Computed values

barium aluminum telluride (BaAl2Te4) [I422], (100) surface, film 8.5 angstroms in thickness; PET-MAD-S 1.6+D3(BJ) (machine-learned potential); surface energy 0.3 J/m2
tantalum vanadium oxide (TaVO5) [P21/m], (010) surface, film 7.4 angstroms in thickness; r2SCAN; ionization energy 6.9 eV
vanadium chromium oxide (V3CrO8) [Cmmm], Sc_V center (site 2 of 2), site fraction 1/6; r2SCAN; density of states within about 0.4 eV of the Fermi level 0.214 states/eV per atom; spin polarisation near the Fermi level 95.31 %; net spin moment of the cell 8 μB; largest spin moment on one atom 2.053 μB
WMoS2Te2 [Cm], 2D sheet, layer number N = 1; PBE+D3(BJ); calculated band gap 1.2 eV
HfTeS, 2D sheet; revPBE; work function 4.8 eV
intermetallic AlAg3 [Pm-3m]; PBEsol; energy of formation -0.1 eV/atom
ordered Ga0.25Al0.75As(11-20) [R3m], film 4.0 angstroms in thickness; LDA; mean distance to the nearest neighbour 2.377 Å; distance between the film's outermost nuclei 2.473 Å; shortest distance between two atoms 2.372 Å
ordered In0.5Ga0.5N(010) [Cm], film 8.4 angstroms in thickness; PBE0@PBE; electron affinity 4.2 eV
TiNbC2 [R-3m], (10-10) surface, 4.5 Å film; PBE; mean distance to the nearest neighbour 2.029 Å; distance between the film's outermost nuclei 3.421 Å; shortest distance between two atoms 1.999 Å
Al2B3N5 [R3m], Ge_Al center (site 2 of 2), site fraction 1/8; r2SCAN; lattice constant a 2.782 Å; lattice constant c 34.41 Å; mean distance from the doped site to its 4 nearest neighbours 1.818 Å; change in volume per atom 0.043 %
rock-salt hafnium monocarbide [Fm-3m]; PBE; lattice constant a 4.658 Å; density 12.52 g/cm³; mean distance to the nearest neighbour 2.329 Å; mean distance from C to its 6 nearest neighbours 2.329 Å; vs experiment: a = 4.638 Å, density = 12.7 g/cm³ (cubic)
copper indium gallium telluride (Cu2InGaTe4) [I-4], neutral In_i center, 32-atom host supercell; PBEsol; largest shift of a host atom 2.661 Å
lithium copper chloride (LiCuCl2) [P3m1]; PBE; mean electron mass 0.35 m_e
ordered Hf0.5Zr0.5O2(001) [P21/c], film 5.4 angstroms in thickness; CHGNet 0.3.0 (machine-learned potential); surface energy 0.9 J/m2
nickel thiophosphate [C2/m], 2D sheet, 2 layers thick; PBE+D3(BJ) (remark: not the ground state); cleavage energy 0.4 J/m2
half-Heusler NiMnSb [F-43m], (110) surface, 6.2 Å film; PBEsol (remark: doubtful: the average over energy may be far from the value at the Fermi level itself, and can even change the other way); spin polarisation near the Fermi level 26.65 %
Ca3NAs [Pnma], (001) surface, 6.6 Å film; HSE06@PBE; calculated band gap 1.1 eV
tungsten titanium carbide (WTiC2) [R-3m], neutral V_W center, 28-atom host supercell; PBE; mean outward shift of the defect site's first shell of neighbours 0.021 Å; largest shift of a host atom 0.092 Å
potassium sodium indium phosphide (K2NaInP2) [C2/c], Mg_In center, site fraction 1/4; PBEsol+D3 (remark: doubtful: the moment doesn't fit the electron count, so bands are partly filled on this k-mesh); calculated widest gap near the Fermi level 1.083 eV; calculated gap between filled and empty levels 0.000 eV
monoclinic GaAlO3, Pb_Ga center, doped with 16.7% lead; PBE; net spin moment of the cell 0.958 μB; largest spin moment on one atom 0.211 μB
Si7CGe6 [Cm], Ga_Si center (site 3 of 7), doped with 7.14% gallium; PBE; density of states within about 0.4 eV of the Fermi level 0.134 states/eV per atom
intermetallic Pd6Au3In2Bi [Fmmm], Mg_Au center (next to 4 Bi and 8 Pd), site fraction 1/6; PBE (remark: doubtful: it includes the strain energy of another functional's geometry); substitution energy -1.1 eV
hafnium tantalum niobium carbide (HfTaNbC3) [P3m1], (11-20) surface, film 9.5 angstroms in thickness; r2SCAN; density of states within about 0.2 eV of the Fermi level 0.319 states/eV per atom
titanium platinum nickel silicide (Ti2PtNiSi2) [P21/m]; MACE-MPA-0 (machine-learned potential); energy of formation -0.9 eV/atom